At the SOGGA level, a (100) slab of Sc4GeS3 (No. 139) (13.1-Å-thick slab) shows an average DOS within approximately ±0.2 eV of the Fermi level of 0.409 states/eV per atom. According to BEEF-vdW, a (11-20) film of CaZrP2 (slab thickness of about 9 Å, surface indexed in the ordered cell) has a CBM depth below vacuum of 4.16 eV. At the HSE06+D3(BJ) level, a sheet of ZrVTe4 (No. 10) (1 layer thick) shows a maximum local spin moment of 1.938 Bohr magnetons. According to DFT (PBEsol), a neutral gold vacancy (V_Au) in BaAu2O2 (No. 141) (30-atom cell, μ_i = μ_i(pure element)) has an E_form of 0.52 eV. At the vdW-DF-C09 level, the (010) surface of Na2CrF4 (P21/c) (9.4 Å film) shows a CBM depth below vacuum of 1.49 eV. According to DFT (LDA), a neutral selenium-on-antimony antisite (Se_Sb) (site 3 of 4) in a sheet of Bi2Sb4SeTe8 (30-atom cell, μ_i = μ_i(pure element)) (remark: doubtful: it includes the strain energy of another functional's geometry) has an E_form of 1.26 eV. According to hybrid DFT (HSE06), a chromium-for-indium substitution (Cr_In) (site 1 of 2) in ε-InSe (No. 187) (doped with 6.25% chromium) has a calculated largest energy gap near the Fermi level of 0.227 eV, a calculated gap between the highest occupied and lowest unoccupied levels of 0.000 eV, a total magnetic moment per cell of 3 Bohr magnetons and a maximum local spin moment of 3.546 Bohr magnetons. Experiment gives undoped InSe (P-6m2) a band gap of 1.31 eV (4 K, near-band-edge photoluminescence peak). At the DFT (r2SCAN) level, a neutral strontium vacancy (V_Sr) in Sr2Rh4BiSb3 (No. 21) (calculated in a cell of 30 atoms) shows an average DOS within approximately ±0.4 eV of the Fermi level of 0.666 states/eV per atom. According to HISS, a neutral oxygen interstitial (O_i) in La3SnSb2 (No. 71) (calculated in a cell of 30 atoms) has an average DOS within approximately ±0.4 eV of the Fermi level of 0.419 states/eV per atom. At the r2SCAN+D3(BJ) level, a sheet of SnHgSe2 (No. 160) (1 layer thick) shows an enthalpy of formation of -0.12 eV atom⁻¹. At the DFT (r2SCAN) level, a (110) slab of ScHfIrCu (No. 216) (6.8-Å-thick slab) shows an average nearest-neighbour interatomic distance of 2.701 angstrom, a z_max − z_min of the slab's atomic positions of 4.814 angstrom and a separation of the closest pair of atoms of 2.577 angstrom. According to DFT (r2SCAN), a (10-10) slab of Sc3NiAl3Si2 (No. 189) (5.7-Å-thick slab) has a WF of 3.68 eV. At the AM05 level, a neutral tin vacancy (V_Sn) in Pt9InSn2 (No. 123) (calculated in a cell of 24 atoms) shows an average DOS within approximately ±0.4 eV of the Fermi level of 0.673 states/eV per atom. According to HSE12s, the (11-20) surface of Na2Li2SrP2 (R-3m) (8.8 Å film) has a CBM depth below vacuum of 2.31 eV. At the MS1 level, TiTa5Ge3 (No. 146) shows an average DOS within approximately ±0.4 eV of the Fermi level of 0.502 states/eV per atom. At the DFT (r2SCAN) level, a gallium-for-molybdenum substitution (Ga_Mo) in MgMoN2 (No. 194) (doped with 5.56% gallium) shows a calculated largest energy gap near the Fermi level of 0.688 eV and a calculated gap between the highest occupied and lowest unoccupied levels of 0.000 eV.